Calculated properties

Task: estimate the DFT (PBE) result for TaNbTe8 (P422).
Answer: atomic volume 30.2 Å3/atom

Task: estimate the vdW-DF2 result for a sheet of Ga2TeSe (R3m) (1 layer) (remark: doubtful).
Answer: electron affinity (EA) 3.80 eV

Q: What does DFT-LDA give for monoclinic ordered Zr1.5Ti1.5VC2N2 (No. 10) (remark: doubtful: it includes the strain energy of another functional's geometry)?
A: The alloy formation enthalpy from the R-3m parent compounds Ti3VC2N2 and Zr3VC2N2 is 57.56 meV/atom.

Task: estimate the r2SCAN+rVV10 result for a free-standing 2D crystal of monoclinic BiIn2SbTe6 (No. 8) (1 ML) (remark: doubtful).
Answer: electron affinity (EA) 5.17 eV

Task: estimate the DFT (PBE) result for the (100) surface of In5P4As (I-4m2) (6.4 Å film).
Answer: valence band maximum below the vacuum level 5.10 eV

Task: estimate the PW91 result for the (100) surface of HfGeO4 (Cmmm) (9.9 Å film).
Answer: electron affinity (EA) 7.20 eV

Task: estimate the DFT (PBE) result for CrB-type zirconium monosilicide.
Answer: cell parameter a 3.777 Å, lattice parameter b 9.962 Å and length of lattice vector c 3.767 Å
As measured, it has a = 3.764, b = 9.917, c = 3.748 Å (diffraction, on the paper's own axes).

Q: What does MACE-MPA-0 (machine-learned potential) give for rhombohedral ordered CdGe0.5Si0.5O3 (No. 146)?
A: The Hill shear modulus is 54.63 GPa, the modulus of elasticity (Hill average) is 146.4 GPa, the stiffness matrix element C11 is 304.7 GPa, the stiffness matrix element C12 is 131.1 GPa, the stiffness matrix element C13 is 73.40 GPa and the stiffness matrix element C33 is 231.8 GPa.

Q: What does PBE+D3(BJ) give for a neutral Nb vacancy (V_Nb) in orthorhombic MoNbS4 (No. 51) (24-atom supercell, referenced to the pure elements)?
A: The energy of formation is 6.71 eV.

Q: What does DFT (PBE) give for WMo (P21/m)?
A: The DOS near E_F (about ±0.2 eV) is 0.540 states/eV per atom and the mean Fermi speed is 7.110 10⁵ m/s.

Q: What does TPSS give for the (010) surface of In3PAsSb (Imm2) (8.9 Å film)?
A: The calculated band gap E_g is 0.72 eV.

Q: What does DFT (PBEsol) give for Co replacing Ga (Co_Ga) in rhombohedral AlGaO3 (No. 148) (on 1 of 8 sublattice sites)?
A: The net magnetic moment of the simulation cell (spin only) is 4 Bohr magnetons and the highest spin moment of any atom is 2.793 Bohr magnetons.